Task: estimate the PBEsol result for an ultrathin sheet of HfSnSSe3 (-1.5% in-plane biaxial strain).
Answer: E_strain 4.925 meV atom⁻¹ and average in-plane stress σ2D (+ tensile, − compressive) -1.303 N/m

Q: What does PET-OMat-S (machine-learned potential) give for Al6PAs2Sb3 [P3m1, #156] (ε_biax = +1.5% in the (0001) plane)?
A: The E_strain is 4.393 meV atom⁻¹ and the direction-averaged in-plane stress σip (positive for tension) is 1.752 GPa.

Task: estimate the PBE result for intermetallic FePt2Pd [Pmmm, #47] (cell parameters taken from FePt2Ni).
Answer: net magnetization 0.90 Bohr magnetons per atom

Q: What does PBE give for Cd5S3Se2 [Cm]?
A: The volume per atom is 27.4 Å^3/atom.

Q: What does PBE give for Ba2MnReSb4 (barium manganese rhenium antimonide) [I-4m2, #119] (under uniaxial strain of +1.5% in the [110] direction)?
A: The average DOS within approximately ±0.2 eV of the Fermi level is 0.574 states/eV per atom, the spin polarisation in the vicinity of the Fermi level is -6.39 %, the maximum local spin moment is 3.290 μB, the E_strain is 1.598 meV atom⁻¹ and the uniaxial stress (tension positive) is 1.103 GPa.

Q: What does PBE+D3(BJ) give for Hf3SnSe8 (hafnium tin selenide) [P-3m1, #164]?
A: The average DOS within approximately ±0.4 eV of the Fermi level is 0.176 states/eV per atom.

Q: What does PBE+D3(BJ) give for TiReS4 (titanium rhenium sulfide) [P-6m2, #187] (cell parameters taken from WReS4)?
A: The net magnetization is 0.08 Bohr magnetons per atom.

Q: What does r²SCAN give for ordered Hf0.5Ti0.5CuGe [I4mm, #107]?
A: The calculated energy band gap is 0.00 eV.

Q: What does PBE give for BeY3PS4 [P-43m] (on the lattice of BeSc3PS4)?
A: The low-frequency dielectric constant is 10.5.

In the lab, unstrained LuSi2 (P6/mmm) shows a volume of 16.31 Å³/atom (diffraction).
Task: estimate the PBE+D3 result for LuSi2 (lutetium silicide) [P6/mmm, #191] (ε_biax = +0.5% in the (0001) plane).
Answer: volume per atom 17.8 Å^3/atom

Task: estimate the PBEsol result for In3As2Sb [P3m1, #156].
Answer: elastic stiffness coefficient c44 20.82 GPa, ν (Hill average) 0.299, empirical-model Hv 3.518 GPa, vL (polycrystal) 3.800 km s⁻¹, aggregate shear-wave velocity VS 2.036 km s⁻¹ and Debye temperature from elastic constants 217.1 K

Task: estimate the PBEsol result for an ultrathin sheet of NbS2 (niobium sulfide).
Answer: average DOS within approximately ±0.2 eV of the Fermi level 0.593 states/eV per atom

Task: estimate the RPBE result for TiWN [Cm] (remark: doubtful: it includes the strain energy of another functional's geometry).
Answer: E_form -0.72 eV per atom

Task: estimate the PET-OMAD-S (machine-learned potential) result for ordered CdSe0.5S0.5 [P4/mmm, #123] (remark: doubtful: it includes the strain energy of another functional's geometry).
Answer: E_form -0.49 eV per atom

Q: What does PBEsol give for Ru [Im-3m, #229] (remark: doubtful: the cell is unstable against strain in DFT)?
A: The elastic stiffness coefficient c11 is 64.30 GPa, the elastic stiffness coefficient c12 is 442.6 GPa and the elastic stiffness coefficient c44 is 191.5 GPa.

In the lab, Bi (R-3m) shows a density of 9.8 g/cm³ (rhombohedral, 298 K) and a = 4.546 Å (rhombohedral).
Task: estimate the PBE result for rhombohedral Bi [R-3m].
Answer: mass density 9.433 g/cm3, average nearest-neighbour interatomic distance 3.108 angstrom, cell length a 4.581 angstrom, lattice parameter c 12.14 angstrom and mean Bi-site bond distance (CN = 6) 3.345 angstrom